crystal	symmetry	case	theory	remark	result	expt.
GST124 (GeSb2Te4)	I-4m2	-	PBEsol	-	formation energy -0.01 eV per atom	GeSb2Te4 (layered tetradymite-like, R-3m): formation enthalpy -79.14 kJ/mol, or -0.1172 eV/atom (298 K, silver-saturated, extrapolated from 455-505 K, EMF of galvanic cells)
NaNdS2	R-3m	+1% biaxial strain in the (0001) plane, other dimensions held	PBE	without LO-TO splitting	top zone-centre optical mode 238 cm-1	-
LaCuTi2O6	P4/mmm	-	PBE	without LO-TO splitting	top zone-centre optical mode 746 cm-1	-
δ-AuSn	P6_3/mmc	+2% uniaxial strain along [11-20], other dimensions held	r2SCAN	-	lowest q = 0 optical phonon frequency ν_opt (minus sign if imaginary) 44.58 cm-1	-
spinel cadmium chromite	-	spins ferromagnetic	PBEsol	-	volume 11.3 Å³/atom	CdCr2O4 (Fd-3m): volume 11.34 Å³/atom (diffraction)
gallium arsenide (GaAs)	-	-	GW (G₀W₀@PBE)	-	calculated VBM–CBM gap 1.31 eV	band gap 1.35 eV (direct)
scandium tantalate (ScTaO4)	P-4m2	-	r2SCAN	-	formation energy -3.36 eV per atom	-
LuPtSn	P-62m	+3% biaxial strain in the (0001) plane, other dimensions held	PET-MAD-S 1.6 (machine-learned potential)	-	E_strain 27.36 meV atom⁻¹; average of the two in-plane principal stresses (tension taken as positive) 6.618 GPa	-
nitinol austenite	-	-	PBEsol	-	calculated VBM–CBM gap 0.00 eV	band gap 0 eV (austenite, metallic, no gap)
TaWSe4	P-3m1	-	vdW-DF	doubtful: it includes the strain energy of another functional's geometry	formation energy -0.51 eV per atom	-
ordered Mg0.5Zn0.5O	P3m1	P3m1 order with 25% unlike pairs	MACE-MPA-0+D3(BJ) (machine-learned potential)	-	volume 12.0 Å³/atom	-
rubidium nickel tribromide (RbNiBr3)	P6_3/mmc	-	PBE	-	mass density 4.160 g/cm3; avg. NN distance r_NN 2.801 Å; unit-cell edge length a 7.489 Å; unit-cell parameter c 6.310 Å; average distance from the Br site to its 2 nearest neighbors 2.564 Å	a = 7.268, c = 6.208 Å (2H-BaNiO3 type)
ordered Cd0.5Zn0.5O	P-4m2	-	PBE	-	volume 14.5 Å³/atom	-
ordered Sn0.25Si0.75	P3m1	on the lattice of GeSi3	PBEsol	-	density of electronic states g(E) within roughly 0.2 eV on either side of the Fermi level 0.113 states/eV per atom	-
HfGeSi2O8	I-4m2	-	MACE-MPA-0 (machine-learned potential)	-	volume 10.3 Å³/atom	-
Fe2OF3	Cmcm	+0.5% biaxial strain in the (001) plane	PBE	not the ground state; doubtful	density of electronic states g(E) within roughly 0.4 eV on either side of the Fermi level 0.681 states/eV per atom; spin polarization near the Fermi level -82.85 %	-